We ran r²SCAN on rhombohedral CuScTe₂ in R3m and found that its shear modulus is 26 GPa and its Young modulus is 67 GPa.
We ran Boltzmann equation in r2SCAN+U on cubic RbUO₃ in Pm-3m and found that its κC/(κP + κC) at T = 300 K (r2SCAN+U phonon BTE) is 3.07 % and its mean fractional phonon linewidth ⟨Γ/ω⟩ at T = 300 K from r²SCAN+U is 2.1 %.
We ran r²SCAN on tetragonal Cu₂BeGeSe₄ in I-4 and found that its mass per unit volume is 5.38 g/cm³, its energy relative to the most stable decomposition products is 8 meV/atom and its E_coh is 3.65 eV per atom.
When CuCrSbO6 in P42nm (temperature: 300) is calculated with Boltzmann equation in PET-OMat, on a structure that the potential relaxed and DFT didn't (remark: without scattering by spins), the MLIP-BTE ⟨κ_lat⟩ at 300 K is 11.61 W m-1 K-1, the BTE-calculated κ_latt in the direction of easiest heat flow at 300 K (ML interatomic potential) is 12.43 W m-1 K-1, the MLIP-BTE phonon thermal conductivity at 300 K, minimised over all directions is 11.20 W m-1 K-1, the κL,max/κL,min at 300 K (MLIP, BTE) is 1.11, the average isotopically pure lattice thermal conductivity at 300 K (BTE, machine-learning potential) is 11.68 W m-1 K-1 and the lattice thermal conductivity along the a axis at 300 K from the Boltzmann transport equation with a machine learning interatomic potential is 11.20 W m-1 K-1.
We ran r2SCAN+rVV10 on the (001) tetragonal YZnAsO surface in P4/nmm and found that its specific surface energy is 1.05 J/m².
We ran r²SCAN on the (031) surface of Er2GeSi2 in Immm and found that its specific surface energy is 1.04 J/m².
We ran r2SCAN0 on PKU-5 (Al4B6O15) and found that its V/N is 9.6 Å3/atom.
When Zr3CuO in Cmcm is calculated with r2SCAN with the coupling to phonons, the r2SCAN electronic specific heat coefficient γ, including any spin-orbit correction is 15.02 mJ/(mol K²).
We ran r2SCAN+rVV10 on Be2C in Fm-3m and found that its V/N is 6.7 Å3/atom. When Be2C (Fm-3m) is measured, the volume is 6.77 Å³/atom (diffraction).
When monoclinic Hf₂Cr₂C₃ in C2/m (spin-restricted) is calculated with r²SCAN, the ΔHf is -0.55 eV per atom.
When cubic Tl₂Mn₂O₇ in Fd-3m is calculated with r²SCAN (remark: only rough, in a semimetal), the intermediate principal plasma energy normalized to the largest is 1.
We ran r²SCAN on W2P3 in C2/m and found that its shear modulus is 106 GPa and its Young modulus is 258 GPa.
When Cu2ZnSiTe4 in Pmn21 is calculated with HSE06+D3, the V/N is 25.5 Å3/atom.
We ran r²SCAN on orthorhombic Zr₃NiO in Cmcm and found that its r2SCAN electron-phonon resistivity at 300 K in the lowest-resistivity direction, including any SOC correction is 49.27 μΩ-cm.
We ran G0W0 from r2SCAN on orthorhombic MgGeN₂ and found that its calculated difference between the direct and fundamental G0W0 band gaps without excitonic effects is 0.00 eV.
When orthorhombic LaCu₆Ag₆ in Immm is calculated with r2SCAN, for the best-conducting or the mean polarisation, the energy of the lowest-lying plasmon mode for the most conducting or the mean polarization is 8.23 eV.
We ran linear response in r2SCAN on tetragonal HoRh₂Ge₂ in I4/mmm and found that its r2SCAN electron-phonon coupling strength is 0.42.
When tetragonal Ba₅Ag₂Bi in I4/mcm is calculated with r²SCAN (remark: the magnetic order is undecided), the magnetization M is 0.04 μB/atom.
When cubic Sc₄ZnAl₃ in Im-3m (spin-orbit: if heavy) is calculated with r²SCAN, the logarithmic moment ω_log of the Eliashberg spectral function at the r2SCAN level, after any spin-orbit correction is 19.7 meV and the r2SCAN λ⟨ω²⟩ with spin-orbit correction where applied is 102 meV².
We ran r2SCAN+rVV10 on tetragonal Ag₂AlBSe₄ in I-4 and found that its κL along a at 300 K (BTE, r2SCAN) is 0.79 W m-1 K-1, its κ_lat,b (300 K, BTE, r2SCAN) is 0.79 W m-1 K-1, its c-axis lattice thermal conductivity at 300 K from the Boltzmann transport equation with r2SCAN is 0.57 W m-1 K-1, its Λ at κ_cum/κL = 0.5 (r2SCAN phonon BTE, 300 K) is 3.5 nm, its directionally averaged lattice thermal conductivity κl at 300 K for a monoisotopic composition (Peierls–Boltzmann equation, r2SCAN) is 0.72 W m-1 K-1 and its fractional four-phonon contribution to the inverse lifetime of heat-carrying phonons at 300 K from Boltzmann transport theory at the r2SCAN level is 22.0 %.
We ran strained cells' levels (r2SCAN, without spin-orbit coupling) on triclinic Na₃InO₃ in P-1 and found that its conduction-band deformation potential is 0.5 eV.
We ran G0W0 from r2SCAN on orthorhombic Na₂AuAs in Cmcm (start: r²SCAN, carriers: holes) and found that its G0W0 hole effective mass along the lightest direction is 0.12 m₀, its G0W0 hole effective mass along the heaviest direction is 3.84 m₀, its assured DOS mass md* for holes from G₀W₀ is 0.85 m₀, its G0W0 Fermi surface complexity factor for holes is 9.5 and its assured Nv*K* for holes from single-shot GW is 2.1.
When CuMg30MnO32 in P4/mmm is calculated with r2SCAN+U (remark: the magnetic order is undecided), the largest atom-resolved magnetic moment is 4.10 Bohr magnetons, the volume magnetization μ0M is 0.08 T and the energy gain of the FM state over the most stable alternative spin configuration is -131 meV per magnetic atom.
We ran r²SCAN on tetragonal Zr₄NiGe in P4/mcc and found that its magnetization M is 0.05 μB/atom.
When the (0001) rhombohedral Sc₂GeTe₄ surface in R-3m is calculated with r2SCAN+rVV10, the ionisation energy is 5.66 eV.
We ran Boltzmann equation in r2SCAN on Ag2NiF6 in P21/c (temperature: 300) and found that its mean relative phonon linewidth at 300 K (BTE, r2SCAN) is 5.68 % and its fraction of the phonon thermal conductivity carried by interband tunneling at 300 K (r2SCAN BTE) is 29.16 %.
When rhombohedral Sc₃InS₆ in R3 is calculated with r2SCAN+rVV10, the κL along a at 300 K (BTE, r2SCAN) is 2.94 W m-1 K-1, the κ_lat,b (300 K, BTE, r2SCAN) is 2.94 W m-1 K-1, the c-axis lattice thermal conductivity at 300 K from the Boltzmann transport equation with r2SCAN is 3.41 W m-1 K-1, the Λ at κ_cum/κL = 0.5 (r2SCAN phonon BTE, 300 K) is 51.3 nm, the directionally averaged lattice thermal conductivity κl at 300 K for a monoisotopic composition (Peierls–Boltzmann equation, r2SCAN) is 3.10 W m-1 K-1 and the fractional four-phonon contribution to the inverse lifetime of heat-carrying phonons at 300 K from Boltzmann transport theory at the r2SCAN level is 6.2 %.
We ran r2SCAN+U on braunite (Mn₇SiO₁₂) and found that its energy gain of the most stable spin configuration, collinear or otherwise, over ferromagnetic alignment is 0.0 meV per magnetic atom.
We ran Meep, on r2SCAN+rVV10 with the gap of HSE06 on BiZrO4 in P-1 and found that its efficiency η of a metalens zone (λ = 633 nm) is 53.7 %.
We ran r²SCAN on the (301) tetragonal Tl₂SeBr₄ surface in I4/mmm and found that its specific surface energy is 0.11 J/m².
We ran r2SCAN+U, for one domain at 0 K on tetragonal Ba₂CoSi₂O₇ and found that its abs(d33) is 0.0 pC/N.
When rhombohedral MgZr₂N in R-3m is calculated with r2SCAN, from the optical spectrum, the ħω_p (Drude) is 3.57 eV.